First-principles data

formula & symmetry & system & theory & remark & result & expt. \\
\hline
FeTeMoO6 & P21212 & - & evGW@r2SCAN & not the ground state & calculated energy band gap 1.9 eV & - \\
MoReSe₄ & P2₁/m, no. 11 & - & r2SCAN+D3(BJ) & - & ⟨d_NN⟩ (Se site, 3-fold coordination) 2.545 Å & - \\
C10H6As4O4 & Fmmm & - & rVV10 & - & volume 15 A^3/atom & - \\
AsTeU & P4/nmm, no. 129 & +1.5% biaxial strain in the (001) plane & HSE06 & - & total magnetic moment per atom 0.7 μ_B/atom & unstrained AsTeU (I4/mmm): saturation moment per atom 0.43 μB (magnetization) \\